## Ca3MgMnO6 (R-3c)
r²SCAN+U results
bulk over shear modulus: 1.60
longitudinal sound speed: 7.94 km/s
transverse sound speed: 4.63 km/s
mean sound speed: 5.14 km/s
Debye temperature: 678 K
minimum lattice thermal conductivity: 1.9 W/(m K)

## SrSiN2 (I-42d)
DFT-r2SCAN results
bulk over shear modulus: 1.90
longitudinal sound speed: 7.38 km/s
transverse sound speed: 4.10 km/s
mean sound speed: 4.57 km/s
Debye temperature: 577 K
minimum lattice thermal conductivity: 1.6 W/(m K)

## Ca5AgZn2 (I4/mcm)
DFT-r2SCAN results
remark: metallic, and in good metals electrons carry most of the heat
bulk over shear modulus: 2.50
longitudinal sound speed: 3.87 km/s
transverse sound speed: 1.97 km/s
mean sound speed: 2.21 km/s
Debye temperature: 213 K
minimum lattice thermal conductivity: 0.46 W/(m K)

## Ag2MnSnS4 (Pmn21)
DFT-r2SCAN results
bulk over shear modulus: 3.92
longitudinal sound speed: 4.06 km/s
transverse sound speed: 1.77 km/s
mean sound speed: 2.00 km/s
Debye temperature: 208 K
minimum lattice thermal conductivity: 0.51 W/(m K)

## BaCaLa2Se4 (P2/m)
r²SCAN+rVV10 results
remark: metallic, and in good metals electrons carry most of the heat
bulk over shear modulus: 1.83
longitudinal sound speed: 4.34 km/s
transverse sound speed: 2.44 km/s
mean sound speed: 2.71 km/s
Debye temperature: 262 K
minimum lattice thermal conductivity: 0.54 W/(m K)

## Al2CrS4 (Imma)
DFT-r2SCAN results
bulk over shear modulus: 2.12
longitudinal sound speed: 6.95 km/s
transverse sound speed: 3.74 km/s
mean sound speed: 4.18 km/s
Debye temperature: 473 K
minimum lattice thermal conductivity: 1.2 W/(m K)

## FeSi (C2/m)
DFT-r2SCAN results
remark: metallic, and in good metals electrons carry most of the heat
bulk over shear modulus: 1.66
longitudinal sound speed: 7.24 km/s
transverse sound speed: 4.19 km/s
mean sound speed: 4.65 km/s
Debye temperature: 621 K
minimum lattice thermal conductivity: 1.8 W/(m K)
expt.: FeSi (P213): Debye temperature = 680 K (single crystal, from elastic constants, from measured low-temperature elastic constants)

## Ba3Cr2S6 (R-3c)
DFT-r2SCAN results
bulk over shear modulus: 1.77
longitudinal sound speed: 4.77 km/s
transverse sound speed: 2.71 km/s
mean sound speed: 3.01 km/s
Debye temperature: 312 K
minimum lattice thermal conductivity: 0.68 W/(m K)